Computed values

Crystal; Symmetry; Case; Method; Remark; Result; observed
NbWCo6; P-6m2; -; PBE; -; "density 11.08 g/cm³; mean distance to the nearest neighbour 2.496 Å; lattice constant a 5.139 Å; lattice constant c 4.130 Å; mean distance from the Nb site to its 12 nearest neighbours 2.577 Å"; -
KNaS; Pnma; -; MACE-MPA-0 (machine-learned potential); -; volume 25.5 Å³/atom; -
Hf3N4; I-43d; -; PBEsol; -; static dielectric constant 14.3; Hf3N4 (amorphous): static permittivity 30 (film, grown by atomic layer deposition)
Sr2TiBiO6; P4/mmm; -; TPSS; -; computed band gap 0.00 eV; -
HfSi2; Fddd; -; PET-OMat-S (machine-learned potential); -; volume 16.3 Å³/atom; HfSi2 (Cmcm): volume 16.23 Å³/atom (diffraction)
RhCu3; Cmmm; -; PET-OMat-S (machine-learned potential); -; formation energy 0.03 eV/atom; -
Ga4AlAs5; Cm; on the lattice of Ga4AlP5; PBE; -; "mean distance to the nearest neighbour 2.383 Å; mean distance from the As site to its 4 nearest neighbours 2.384 Å"; -
InGa2As3; P3m1; -; PET-MAD-S 1.6 (machine-learned potential); -; volume 24.7 Å³/atom; -
MgSn2O3; P3m1; -; LDA+U; doubtful: the gap is so narrow that the bands may be inverted; hole mass (harmonic mean over directions) 0.580 m_e; -
Cu2ZnTiS4; I-4; -; r2SCAN; -; formation energy -0.93 eV/atom; -
GeCO4; P4/nbm; -; LDA; -; volume 7.3 Å³/atom; -
wurtzite MgTe; -; -; PBE+D3; -; computed smallest direct gap 2.536 eV; band gap 3.49 eV (β, wurtzite, direct)
ordered AlP0.875As0.125; Pmm2; -1% uniaxial strain along [010]; GFN1-xTB (tight binding); -; volume 21.3 Å³/atom; -
Cd3SSeTe; Cm; Cm order with 57% unlike pairs; PET-OMAD-S+D3(BJ) (machine-learned potential); -; volume 27.9 Å³/atom; -
Ba4Y2ScGaSe10; Cm; -; PET-OMat-S (machine-learned potential); -; lowest optical phonon at the zone centre (negative if imaginary) 32.89 cm⁻¹; -
MgSnO2; P4/nmm; -; r2SCAN; doubtful: it includes the strain energy of another functional's geometry; formation energy -1.98 eV/atom; -
GaAl2N3; P3m1; +1% biaxial strain in the (0001) plane; PBE; -; "lattice constant a 3.178 Å; lattice constant c 7.682 Å; density 4.095 g/cm³; mean distance to the nearest neighbour 1.918 Å; shortest distance from Al to its first shell of neighbours 1.898 Å; longest distance from Al to its first shell of neighbours 1.933 Å"; -
Li2PbMgP2O8; P-3; -; HSE06@PBE; -; computed smallest direct gap 6.484 eV; -
SiSn; Fmmm; -2.4% biaxial strain in the (010) plane; GFN1-xTB (tight binding); doubtful: it relaxed to a cell whose proportions differ from the given one's by over 8%; volume 27.2 Å³/atom; -
wurtz-stannite AgCd2GaS4; -; -; PBEsol; -; computed smallest direct gap 1.022 eV; optical gap 2.15 eV (orthorhombic, 300 K)
rock-salt SnTe; Fm-3m; -; PBEsol; -; bulk modulus 48 GPa; bulk modulus 43.3 GPa (cubic, single crystal, 250 K, from single-crystal elastic constants)
YSc3InN5; Cm; -; PET-OMAD-S (machine-learned potential); -; formation energy -1.56 eV/atom; -
InGa2N3; R3; +2.4% biaxial strain in the (0001) plane; PBE; -; strain normal to the (0001) plane -1.319 %; -
Ge2SnN4; Pm; -; PBE; -; mean electron effective mass 0.19 m_e; -